First-principles data

According to DFT (PBEsol), RhAg (Cmmm, no. 65) has a computed band gap E_g of 0.00 eV.
According to DFT (PBEsol), MgCu₃O₄ (Amm2, no. 38) has a computed band gap E_g of 0.00 eV.
According to DFT (PBEsol), ordered W₀.₁₂₅Mo₀.₈₇₅N (P3m1, no. 156) (under biaxial strain of -0.5% in the (0001) plane) has a computed band gap E_g of 0.00 eV.
At the HSE03 level, MgZn3O4 (Pm-3m) shows a computed band gap E_g of 2.49 eV. Measurements on Mg0.25Zn0.75O (alloy, wurtzite, P63mc) find a band gap of 3.8 eV (film, 300 K, optical absorption).
According to DFT (PBEsol), Rb₂ThF₆ (P6̄2m, no. 189) has a computed band gap E_g of 6.45 eV.
At the DFT (PBE) level, Ba₃SnTi₂O₉ (P4/mmm, no. 123) shows a computed band gap E_g of 1.81 eV.
At the DFT (PBEsol) level, ordered In₀.₄Ga₀.₆As (R3m, no. 160) (lattice parameters set to In₂Ga₃Sb₅ values) shows a computed band gap E_g of 0.00 eV. Experiment gives In0.4Ga0.6As (alloy, F-43m) a band gap of 0.9 eV (polycrystal, direct, n-type, extrapolated to 0 K, optical absorption).
According to AM05, W₂Mo (P3̄m1, no. 164) (under biaxial strain of -1.5% in the (0001) plane) has a computed band gap E_g of 0.00 eV.
According to PBE+D3(BJ), ZB indium(III) phosphide (+2.4% [001] uniaxial strain) has a computed band gap E_g of 0.53 eV. In the lab, unstrained InP (cubic (-43m), F-43m) shows a band gap of 1.35 eV.
At the rev-vdW-DF2 level, AuCu₂ (P3̄m1, no. 164) (-3% [0001] uniaxial strain) shows a computed band gap E_g of 0.00 eV.
According to r2SCAN meta-GGA, C15 NaPt₂ has a computed band gap E_g of 0.00 eV.
According to rSCAN, CuAu-I ordered In₀.₅Ga₀.₅As (P4̄m2, no. 115) has a computed band gap E_g of 0.26 eV. In the lab, In0.5Ga0.5As (alloy) shows a band gap of 0.8 eV (polycrystal, 100 K, direct, n = 5e16 to 2.5e18 cm-3, photoconductivity).
At the DFT-LDA level, ruthenium oxide (P4₂/mnm, no. 136) (ε_biax = +2% in the (001) plane, all other strains zero) shows a computed band gap E_g of 0.00 eV. When unstrained RuO2 (P42/mnm) is measured, the band gap is 0 eV (a metal, no gap).
At the r2SCAN meta-GGA level, hafnium orthosilicate (Cmmm, no. 65) shows a computed band gap E_g of 2.36 eV. In the lab, HfSiO4 (amorphous) shows a band gap of 6.0 eV.
At the DFT (PBE) level, ordered Zr₀.₇₅Hf₀.₂₅O₂ (P4̄m2, no. 115) (under biaxial strain of -1% in the (001) plane) shows a computed band gap E_g of 4.20 eV.
According to DFT-LDA, Y5Ga2N7 (R3m) (on the lattice of In5Ga2N7) has a computed band gap E_g of 1.02 eV.
At the LAK level, 4H-Si (P63/mmc) shows a computed band gap E_g of 1.17 eV. When Si (phase not stated) is measured, the band gap is 1.12 eV (near room temperature).
At the r2SCAN meta-GGA level, Ti8CN3 (P2/m) (+4.5% uniaxial strain along [010], other dimensions held) shows a computed band gap E_g of 0.00 eV.
According to HSEsol, half-Heusler MgCuSb has a computed band gap E_g of 0.00 eV.
At the DFT-LDA level, RbLaAl₂Ge₂ (Pmm2, no. 25) shows a computed band gap E_g of 0.00 eV.
According to r2SCAN meta-GGA, niobia (Cmmm, no. 65) (+1.6% axial strain along [100] at fixed cross-section) has a computed band gap E_g of 1.87 eV. Experimentally, unstrained Nb2O5 (phase not stated) has a band gap of 3.4 eV (approximate).
At the DFT (PBE) level, an isolated sheet of HfZrNbSe₆ shows a computed band gap E_g of 0.00 eV.
At the r2SCAN meta-GGA level, TaNb₂VO₁₀ (Pm, no. 6) (-2.4% [010] uniaxial strain) shows a computed band gap E_g of 1.89 eV.
According to SCAN, ordered TiSi₀.₅Ge₁.₅ (Cm, no. 8) (lattice parameters set to Sn₂SiGe₃ values) has a computed band gap E_g of 0.00 eV.
According to r2SCAN+rVV10, diphosphorus triselenide (R3̄m, no. 166) (remark: doubtful) has a computed band gap E_g of 0.28 eV.
At the DFT (PBEsol) level, InGa₂Sb₂As (P3m1, no. 156) (under biaxial strain of -0.5% in the (112̄0) plane) shows a computed band gap E_g of 0.00 eV.
According to HSE06@PBE, Cs₄CaPb₃Br₁₂ (Im3̄m, no. 229) has a computed band gap E_g of 3.03 eV.
According to HSE06@PBE, SnBi₄Te₇ (P3̄m1, no. 164) (under biaxial strain of +1.2% in the (0001) plane) (remark: doubtful: the step to a band edge, which was taken from another method's bands, may not hold here) has a computed band gap E_g of 0.48 eV.
At the HSE06@PBE level, BAlNP (R3m, no. 160) (under biaxial strain of -1% in the (0001) plane) shows a computed band gap E_g of 1.39 eV.
According to DFT (PBE), HfCrFe₂ (P4/mmm, no. 123) has a computed band gap E_g of 0.00 eV.
At the HSE06@PBE level, ordered Ga₀.₅Al₁.₅O₃ (Cm, no. 8) shows a computed band gap E_g of 5.43 eV. As measured, Ga0.5Al1.5O3 (alloy, R-3c) has a band gap of 7.88 eV (film, XPS energy-loss onset).
According to DFT (PBEsol), Li₂SbNbO₆ (R3̄, no. 148) has a computed band gap E_g of 2.86 eV.